Relaxed structures from a DFT study of Rh on Sb's site in Sb2Te3 (R-3m)

They can include metastable forms and reference structures, such as a clean host or a free molecule. Learned potentials proposed many of the starting structures, and made any amorphous part.

A periodic cell (RhSb19Te30), relaxed in r2SCAN+rVV10 with forces of up to 0.14 eV/Å left:
50
Lattice="10.7161 -3.7122 0 -4.2864 2.4748 -10.3073 0 14.8487 0" pbc="T T T"
Te -2.159 6.215 -10.259
Te 2.141 6.167 -10.281
Te 6.443 6.197 -10.265
Te 0.004 9.882 -10.297
Te 0.169 2.365 -10.176
Te 4.093 2.365 -10.171
Te 2.154 13.788 -10.211
Rh 2.114 1.206 -8.634
Sb 0.037 12.381 -8.356
Sb 4.27 12.384 -8.369
Sb -2.118 16.1 -8.359
Sb 6.373 1.247 -8.326
Sb -0.011 4.893 -8.323
Sb 4.284 4.913 -8.343
Sb 2.155 8.646 -8.291
Sb 6.445 8.707 -8.262
Sb -2.112 8.658 -8.248
Te 2.128 3.312 -6.956
Te 3.969 0.171 -6.938
Te 0.253 14.988 -6.947
Te -2.172 3.701 -6.603
Te 6.4 3.712 -6.613
Te 0.018 7.402 -6.579
Te 4.26 7.423 -6.607
Te -2.125 11.232 -6.567
Te 2.131 11.172 -6.63
Te 6.419 11.199 -6.602
Te 6.427 -1.205 -3.751
Te 4.291 2.505 -3.656
Te 6.442 6.175 -3.65
Te 0.015 9.863 -3.65
Te 4.291 9.877 -3.688
Te 8.618 9.894 -3.73
Te 2.163 13.632 -3.693
Te 0.058 2.493 -3.618
Te 8.595 2.464 -3.637
Te 2.14 6.149 -3.626
Sb 8.589 -2.479 -2.003
Sb 2.138 1.242 -1.97
Sb 6.423 1.259 -1.976
Sb 6.435 8.656 -2.029
Sb -0.002 12.368 -1.971
Sb 4.29 12.383 -2.039
Sb 4.264 4.949 -1.881
Sb 0.014 5.021 -1.909
Sb 8.565 4.964 -1.911
Sb 2.129 8.685 -1.915
Te -0.007 0.018 -0.034
Te 8.568 7.426 -0.001
Te 2.143 11.159 -0.012

A periodic cell (RhSb37Te57), relaxed in r2SCAN+rVV10:
95
Lattice="-4.2864 9.8991 -10.3073 -15.0026 3.7122 0 -4.2864 12.3739 10.3073" pbc="T T T"
Sb -17.156 12.361 -8.341
Sb -12.868 12.366 -8.348
Sb -8.578 12.363 -8.346
Te -4.288 7.412 -6.664
Te -14.996 11.131 -6.667
Te -10.707 11.13 -6.665
Te -6.433 11.129 -6.665
Te -17.144 14.843 -6.663
Te -12.846 14.85 -6.673
Te -8.572 14.849 -6.672
Te -10.714 6.182 -3.654
Te -17.147 9.896 -3.659
Te -12.85 9.9 -3.651
Te -4.297 9.897 -3.662
Te -12.851 17.312 -3.688
Te -6.419 6.19 -3.639
Te -8.555 9.898 -3.643
Te -15.003 13.601 -3.644
Te -10.683 13.598 -3.622
Te -6.429 13.613 -3.648
Te -17.156 17.304 -3.638
Te -8.566 17.323 -3.644
Sb -12.855 4.952 -1.976
Sb -8.563 4.951 -1.961
Sb -4.271 4.955 -1.972
Sb -14.98 8.659 -1.971
Sb -10.698 8.66 -1.965
Sb -6.41 8.669 -1.953
Sb -17.138 12.364 -1.986
Sb -8.576 12.386 -1.991
Sb -19.296 16.086 -1.97
Sb -15.006 16.075 -1.974
Sb -6.419 16.103 -1.952
Sb -17.147 19.804 -1.959
Sb -12.852 19.812 -1.968
Sb -8.568 19.806 -1.971
Sb -12.854 12.359 -1.933
Sb -10.692 16.101 -1.928
Te -0.001 0.005 0.003
Te -10.715 3.711 -0.004
Te -6.427 3.705 -0.017
Te -2.14 3.704 -0.019
Te -12.856 7.421 -0.009
Te -8.569 7.42 -0.008
Te -15.005 11.125 -0.021
Te -10.715 11.136 -0.01
Te -12.853 14.839 -0.002
Te -8.583 14.833 -0.002
Te -19.292 18.55 -0.012
Te -15.006 18.561 -0.014
Te -10.721 18.552 0.009
Te -21.438 22.268 0.002
Te -17.152 22.265 -0.004
Te -12.871 22.259 -0.001
Te -4.286 7.625 0.13
Te -6.244 11.01 0.144
Te -17.316 14.74 0.115
Rh -4.287 9.887 1.674
Sb -6.418 6.181 1.931
Sb -17.181 9.903 1.931
Sb -8.558 9.895 1.935
Sb -6.429 13.544 1.944
Sb -17.17 17.288 1.947
Sb -15.017 6.187 1.968
Sb -10.721 6.179 1.964
Sb -12.873 9.888 1.973
Sb -15.041 13.598 1.953
Sb -10.741 13.59 1.984
Sb -12.883 17.305 1.965
Sb -8.575 17.294 1.971
Sb -19.312 21.006 1.971
Sb -15.028 21.009 1.973
Sb -10.73 21.019 1.96
Te -6.142 8.804 3.348
Te -17.443 12.529 3.311
Te -19.288 15.717 3.322
Te -15.015 8.691 3.643
Te -10.703 8.656 3.631
Te -8.566 12.355 3.647
Te -15.026 16.064 3.641
Te -12.862 19.785 3.647
Te -12.888 12.35 3.666
Te -10.726 16.081 3.651
Te -6.411 16.05 3.652
Te -17.169 19.771 3.66
Te -19.298 18.536 6.649
Te -15.021 11.146 6.662
Te -10.716 11.138 6.654
Te -6.43 11.15 6.662
Te -17.162 14.844 6.653
Te -12.867 14.847 6.657
Te -8.578 14.892 6.689
Sb -15.005 13.622 8.341
Sb -10.728 13.61 8.354
Sb -6.411 13.617 8.364

A periodic cell (RhSb37Te57), relaxed in r2SCAN+rVV10:
95
Lattice="-4.2864 9.8991 -10.3073 -15.0026 3.7122 0 -4.2864 12.3739 10.3073" pbc="T T T"
Te -4.288 9.899 -10.301
Sb -17.139 12.368 -8.321
Sb -12.857 12.382 -8.331
Sb -8.576 12.375 -8.33
Te -4.288 7.413 -6.634
Te -14.999 11.131 -6.629
Te -10.714 11.129 -6.632
Te -6.434 11.14 -6.632
Te -17.148 14.849 -6.625
Te -12.846 14.868 -6.626
Te -8.567 14.865 -6.643
Te -10.718 6.175 -3.679
Te -6.426 6.185 -3.674
Te -17.145 9.894 -3.683
Te -12.852 9.89 -3.68
Te -8.564 9.89 -3.677
Te -4.285 9.893 -3.68
Te -14.989 13.597 -3.682
Te -10.682 13.598 -3.662
Te -6.427 13.605 -3.677
Te -17.147 17.312 -3.684
Te -12.858 17.312 -3.669
Te -8.586 17.322 -3.678
Sb -12.861 4.939 -1.984
Sb -8.578 4.941 -1.968
Sb -4.283 4.924 -2.012
Sb -14.993 8.64 -1.986
Sb -10.718 8.652 -1.972
Sb -6.427 8.654 -1.973
Sb -17.137 12.366 -1.981
Sb -8.586 12.375 -2.013
Sb -19.291 16.081 -1.978
Sb -14.976 16.091 -2.029
Sb -6.441 16.096 -1.972
Sb -17.155 19.804 -1.986
Sb -12.867 19.814 -1.963
Sb -8.58 19.794 -1.986
Sb -12.856 12.35 -1.943
Sb -10.694 16.085 -1.922
Te -10.714 3.71 0.006
Te -6.426 3.708 -0.015
Te -2.146 3.699 -0.022
Te -12.858 7.42 -0.004
Te -8.571 7.42 -0.006
Te -14.992 11.117 -0.025
Te -10.715 11.137 -0.014
Te -12.861 14.843 -0.013
Te -8.581 14.83 -0.005
Te -19.293 18.559 -0.021
Te -15.008 18.554 -0.026
Te -10.72 18.553 0.007
Te -21.437 22.266 0.004
Te -17.157 22.272 -0.009
Te -12.87 22.267 0.008
Te -4.287 7.633 0.14
Te -17.332 14.731 0.13
Te -6.238 11.013 0.152
Rh -4.274 9.89 1.701
Sb -6.407 6.211 1.945
Sb -17.17 9.914 1.948
Sb -15.047 13.604 1.948
Sb -6.416 13.564 1.949
Sb -17.167 17.278 1.939
Sb -15.007 6.199 1.977
Sb -10.709 6.192 1.995
Sb -12.849 9.895 1.995
Sb -8.542 9.898 1.952
Sb -10.732 13.594 1.985
Sb -12.87 17.313 1.973
Sb -8.568 17.299 1.977
Sb -19.3 21.01 1.989
Sb -15.027 21.016 1.976
Sb -10.718 21.036 1.981
Te -6.139 8.829 3.345
Te -17.436 12.519 3.365
Te -19.297 15.74 3.355
Te -15.009 8.691 3.679
Te -10.69 8.654 3.691
Te -12.895 12.362 3.686
Te -8.558 12.36 3.667
Te -15.031 16.065 3.656
Te -10.728 16.08 3.675
Te -6.412 16.055 3.681
Te -17.173 19.757 3.68
Te -12.873 19.791 3.67
Te -15.036 11.148 6.62
Te -10.713 11.141 6.623
Te -6.43 11.128 6.627
Te -17.163 14.84 6.618
Te -12.869 14.844 6.631
Te -8.574 14.867 6.649
Te -19.29 18.516 6.618
Sb -15.021 13.614 8.325
Sb -10.743 13.607 8.358
Sb -6.415 13.597 8.356

A periodic cell (RhSb19Te30), relaxed in HSE06:
50
Lattice="10.7161 -3.7122 0 -4.2864 2.4748 -10.3073 0 14.8487 0" pbc="T T T"
Te -2.151 6.212 -10.27
Te 2.143 6.171 -10.289
Te 6.437 6.193 -10.281
Te 0.001 9.882 -10.301
Te 0.176 2.364 -10.161
Te 2.158 13.803 -10.189
Te 4.087 2.36 -10.149
Rh 2.114 1.212 -8.663
Sb 4.281 4.903 -8.35
Sb 0.037 12.386 -8.366
Sb 4.269 12.389 -8.385
Sb -2.107 16.098 -8.366
Sb 6.367 1.24 -8.339
Sb -0.009 4.884 -8.335
Sb 2.155 8.644 -8.304
Sb -2.109 8.651 -8.277
Sb 6.447 8.705 -8.276
Te 3.96 0.17 -7.004
Te 2.126 3.319 -7.022
Te 0.272 14.994 -7.011
Te 6.405 3.707 -6.653
Te 2.133 11.176 -6.674
Te -2.169 3.689 -6.637
Te 0.012 7.412 -6.619
Te 4.262 7.43 -6.645
Te -2.126 11.224 -6.613
Te 6.421 11.181 -6.641
Te 6.439 -1.219 -3.7
Te 4.288 9.885 -3.653
Te 8.596 9.888 -3.675
Te 0.051 2.485 -3.566
Te 4.302 2.506 -3.599
Te 8.594 2.468 -3.605
Te 2.12 6.158 -3.572
Te 6.448 6.198 -3.603
Te 0.014 9.87 -3.616
Te 2.168 13.618 -3.644
Sb 8.589 -2.489 -1.977
Sb 2.135 1.242 -1.97
Sb 6.429 1.256 -1.969
Sb 6.426 8.654 -2.012
Sb -0.008 12.369 -1.956
Sb 4.295 12.381 -2.02
Sb 0.012 5.029 -1.898
Sb 4.259 4.96 -1.862
Sb 8.573 4.97 -1.896
Sb 2.128 8.698 -1.897
Te -0.008 0.017 -0.033
Te 8.57 7.428 -0.005
Te 2.139 11.153 -0.015

A periodic cell (RhSb19Te30), relaxed in DD-RSH-CAM:
50
Lattice="10.7161 -3.7122 0 -4.2864 2.4748 -10.3073 0 14.8487 0" pbc="T T T"
Te -2.153 6.209 -10.263
Te 2.142 6.17 -10.286
Te 6.437 6.191 -10.275
Te 0.001 9.883 -10.297
Te 0.171 2.365 -10.166
Te 4.089 2.363 -10.152
Te 2.157 13.798 -10.196
Rh 2.112 1.211 -8.654
Sb 0.037 12.384 -8.358
Sb 4.268 12.388 -8.376
Sb -2.11 16.098 -8.357
Sb 6.368 1.244 -8.327
Sb -0.011 4.888 -8.324
Sb 4.282 4.908 -8.339
Sb 2.155 8.647 -8.295
Sb -2.111 8.654 -8.262
Sb 6.446 8.703 -8.27
Te 3.953 0.175 -6.979
Te 2.124 3.307 -6.998
Te 0.273 14.995 -6.987
Te -2.173 3.694 -6.605
Te 6.402 3.711 -6.622
Te 0.012 7.408 -6.591
Te 4.263 7.43 -6.618
Te -2.127 11.229 -6.581
Te 2.132 11.175 -6.644
Te 6.416 11.188 -6.615
Te 6.437 -1.217 -3.735
Te 4.29 9.882 -3.684
Te 8.604 9.887 -3.708
Te 2.168 13.616 -3.674
Te 0.049 2.492 -3.592
Te 4.304 2.511 -3.622
Te 8.597 2.466 -3.628
Te 2.13 6.159 -3.6
Te 6.451 6.188 -3.635
Te 0.016 9.865 -3.642
Sb 8.588 -2.485 -1.992
Sb 2.138 1.24 -1.973
Sb 6.428 1.253 -1.975
Sb 6.429 8.658 -2.02
Sb -0.006 12.369 -1.969
Sb 4.293 12.379 -2.031
Sb 0.009 5.02 -1.902
Sb 4.263 4.961 -1.877
Sb 8.572 4.966 -1.908
Sb 2.131 8.692 -1.911
Te -0.005 0.017 -0.032
Te 8.568 7.43 -0.003
Te 2.141 11.155 -0.013
